DFT results

1. β-VAg3O4: DFT (PBEsol) electron effective mass m* 0.64 m0
2. GeSiN2O in No. 1, P1 site ordering, fraction of unlike pairs = 62%: DFT (LDA) cell volume per atom 12.4 Å3/atom
3. aluminum indium antimonide (Al3InSb4) in No. 215: hybrid DFT (HSE06) calculated E_g (direct) 1.514 eV
4. WTeO6 in P21/c: DFT (r2SCAN) (remark: doubtful: it includes the strain energy of another functional's geometry) heat of formation -1.64 eV/atom
5. Rh2O3(II)-type In2O3, ε_biax = -1% in the (100) plane: PET-MAD-S 1.6 (machine-learned potential) E_strain 2.150 meV per atom, half-trace of the in-plane stress tensor (compression negative) -2.800 GPa
6. lithium thallium tin antimonide (LiTlSnSb2) in No. 115: SCAN (remark: doubtful: it includes the strain energy of another functional's geometry) heat of formation -0.05 eV/atom
7. TiSi3O8 in No. 166, -2.25% (11-20) biaxial strain, out-of-plane dimension fixed: MACE-MPA-0 (machine-learned potential) E_strain -17.87 meV per atom, half-trace of the in-plane stress tensor (compression negative) 1.138 GPa
8. scandium aluminum nitride (Sc5Al2N7) in No. 166, -2% uniaxial deformation along [0001]: DFT (PBE) E_strain 5.838 meV per atom, σ (uniaxial, tension positive) -8.546 GPa
9. strontium zirconium oxide (SrZrO3) in No. 99: PBE0@PBE calculated E_g 5.95 eV
10. Mn-Cu compound MnCu5 in No. 10, uniaxial [001] strain of +2.25%, laterally clamped: MACE-MPA-0 (machine-learned potential) E_strain 4.414 meV per atom, σ (uniaxial, tension positive) 4.924 GPa
11. MoCrBi4 in C2, +2% uniaxial strain along [001]: DFT (PBEsol) lattice constant a 12.45 Å, unit cell dimension b 6.714 Å, c-axis lattice parameter 9.577 Å, calculated density 10.68 g/cm^3, mean nearest-neighbor separation 2.794 Å, smallest first-neighbour distance of molybdenum 2.777 Å
12. palladium telluride (PdTe2) in No. 205: MACE-MPA-0 (machine-learned potential) (remark: without LO-TO splitting) maximum zone-center phonon frequency (no LO-TO splitting) 136 cm^-1
13. Ta3FeAl2C in Fd-3m: DFT (PBE) largest atomic spin magnetic moment 0.000 μB
14. rutile NbO2: PET-OMat-S (machine-learned potential) cell volume per atom 12.3 Å3/atom; vs experiment: NbO2 (I41/a): volume = 11.69 Å³/atom (diffraction)
15. Sn3C2Ge in P3m1, at 2 GPa: DFT (LDA) calculated E_g 0.00 eV
16. erbium cobalt silicide (Er3Co6Si2) in No. 229: DFT (PBE) heat of formation -0.49 eV/atom